First-principles data

tetragonal Ag₂CuGeTe₄ in #121 was studied in r2SCAN meta-GGA, where its DOS within ~0.2 eV of EF equals 0.472 states/eV per atom.
rhombohedral As₂BiSb in #160 (-0.5% [11̄00] uniaxial strain) was studied in rVV10, where its DOS within ~0.2 eV of EF equals 0.177 states/eV per atom, its ΔE vs. the undeformed cell equals 0.133 meV/atom and its longitudinal stress in uniaxial tension (+) or compression (−) equals -0.287 GPa.
Within optB88-vdW, trigonal C₄NbSi₂Ta in #156 is found to have a DOS within ~0.2 eV of EF of 0.383 states/eV per atom.
Within r2SCAN+SOC, tetragonal PtV in #123 is found to have a DOS within ~0.2 eV of EF of 0.623 states/eV per atom, a Fermi-surface average of vF of 4.882 10⁵ m/s, a polarization-averaged intraband plasma energy of 5.599 eV, an ωp (basal plane) of 5.741 eV, an unscreened plasma frequency along c of 5.303 eV and a ρ × λ (directional average) of 8.756 10⁻¹⁶ Ω m².
Within TPSS, HfReSi in P-62m (on the lattice of TaReSi) is found to have a DOS within ~0.2 eV of EF of 0.255 states/eV per atom.
Within HSE06 hybrid DFT, tetragonal RhSi₂Ti₂ in #127 is found to have a DOS within ~0.2 eV of EF of 0.308 states/eV per atom.
tetragonal CuMg₃Sc₄ in #123 was studied in optB88-vdW, where its DOS within ~0.2 eV of EF equals 1.130 states/eV per atom.
trigonal Al₂CuPt₃ in #156 (+3.6% (0001) biaxial strain) was studied in WC, where its DOS within ~0.2 eV of EF equals 0.518 states/eV per atom, its ΔE vs. the undeformed cell equals 27.96 meV/atom and its direction-averaged in-plane stress σip (positive for tension) equals 7.713 GPa.
orthorhombic AgTi in #51 was studied in HSE06 hybrid DFT, where its DOS within ~0.2 eV of EF equals 0.570 states/eV per atom, its spin polarisation near the Fermi level equals -5.43 % and its maximum spin magnetic moment on a single atom equals 1.304 μ_B.
Within LDA (VWN), hexagonal Au₂HgScSi₂ in #187 is found to have a DOS within ~0.2 eV of EF of 0.316 states/eV per atom.
hexagonal C₂PSeTi₄ in #187 was studied in r2SCAN meta-GGA, where its DOS within ~0.2 eV of EF equals 0.395 states/eV per atom.
When Co0.75Mn0.25 (alloy, Fm-3m) is measured, the ordered moment is 0.6 μB (for Co, average moment). cubic Co₃Mn in #221 was studied in DFT-LDA, where its DOS within ~0.2 eV of EF equals 1.336 states/eV per atom, its Fermi-surface average of vF equals 2.876 10⁵ m/s, its spin polarisation near the Fermi level equals 37.18 % and its maximum spin magnetic moment on a single atom equals 1.741 μ_B.
tetragonal AlMoTiW in #99 was studied in HISS+SOC, where its DOS within ~0.2 eV of EF equals 0.346 states/eV per atom and its Fermi-surface average of vF equals 3.845 10⁵ m/s.
Within OFR2, rhombohedral CO₃Rb in #167 (-1.2% (112̄0) biaxial strain) (remark: doubtful: the average over energy may be far from the value at the Fermi level itself, and can even change the other way) is found to have a DOS within ~0.2 eV of EF of 1.102 states/eV per atom.
trigonal BGaNSb in #156 (biaxially strained by +3.6% in the (0001) plane, cell otherwise fixed) was studied in HSE06 hybrid DFT, where its DOS within ~0.2 eV of EF equals 0.098 states/eV per atom.
cubic Ta₂TiW in #225 was studied in DFT-LDA, where its DOS within ~0.2 eV of EF equals 1.371 states/eV per atom.
HfRu2B2 in I4/mmm was studied in r2SCAN meta-GGA, where its DOS within ~0.2 eV of EF equals 0.570 states/eV per atom.
Within HSE06 hybrid DFT, cubic Li₃Tl in #225 (at a pressure of 1.5 GPa) is found to have a DOS within ~0.2 eV of EF of 0.325 states/eV per atom and a Fermi-surface average of vF of 10.10 10⁵ m/s.
Within DFT (PBEsol), tetragonal Mo₈Ta in #139 (at a pressure of 1.5 GPa) is found to have a DOS within ~0.2 eV of EF of 0.518 states/eV per atom.
WP2 in C2/m (+1.8% shear strain between [100] and [010]) was studied in DFT-LDA, where its DOS within ~0.2 eV of EF equals 0.289 states/eV per atom.
orthorhombic AuO₃Ru in #47 was studied in HSE06 hybrid DFT, where its DOS within ~0.2 eV of EF equals 0.134 states/eV per atom.
Within HISS+SOC, CaRh3Ga2 in P6/mmm (remark: doubtful) is found to have a DOS within ~0.2 eV of EF of 0.311 states/eV per atom.
cubic Mg₂Y in #227 was studied in HSE12s (remark: doubtful), where its DOS within ~0.2 eV of EF equals 0.798 states/eV per atom.
cubic HgRu₂V in #225 (at a pressure of 10 GPa) was studied in SCAN+rVV10, where its DOS within ~0.2 eV of EF equals 1.035 states/eV per atom and its Fermi-surface average of vF equals 2.695 10⁵ m/s.
trigonal CN₂Ta₆ in #149 was studied in HSE06 hybrid DFT, where its DOS within ~0.2 eV of EF equals 0.240 states/eV per atom, its Voigt–Reuss–Hill shear modulus equals 170.9 GPa, its polycrystalline Young's modulus (Hill) equals 432.0 GPa, its C11 equals 523.8 GPa, its C12 equals 187.3 GPa and its C13 equals 192.7 GPa.
orthorhombic CN₃Zr₄ in #47 was studied in WC, where its DOS within ~0.2 eV of EF equals 0.322 states/eV per atom.
B2 LuZn in #221 was studied in WC, where its DOS within ~0.2 eV of EF equals 0.880 states/eV per atom, its Fermi-surface average of vF equals 3.765 10⁵ m/s, its polarization-averaged intraband plasma energy equals 4.774 eV and its ρ × λ (directional average) equals 10.06 10⁻¹⁶ Ω m².
Within PBEsol+U, orthorhombic CdO₃Zn₂ in #71 is found to have a DOS within ~0.2 eV of EF of 0.091 states/eV per atom.
Within DFT (PBEsol), C54 TiGe2 in Fddd (+2% biaxial strain in the (100) plane, other dimensions held) is found to have a DOS within ~0.2 eV of EF of 0.391 states/eV per atom, a ΔE vs. the undeformed cell of 12.35 meV/atom and a direction-averaged in-plane stress σip (positive for tension) of 5.947 GPa.
tetragonal AlPd₂Pt in #123 was studied in DFT-LDA, where its DOS within ~0.2 eV of EF equals 0.466 states/eV per atom and its Fermi-surface average of vF equals 6.762 10⁵ m/s.
Within MS1, orthorhombic MoP₄Ta₂W in #38 is found to have a DOS within ~0.2 eV of EF of 0.362 states/eV per atom.
Within r2SCAN meta-GGA, orthorhombic GaMgRu in #47 (+0.8% (100) biaxial strain) is found to have a DOS within ~0.2 eV of EF of 0.607 states/eV per atom, a Fermi-surface average of vF of 4.485 10⁵ m/s, a ΔE vs. the undeformed cell of 1.283 meV/atom and a direction-averaged in-plane stress σip (positive for tension) of 1.066 GPa.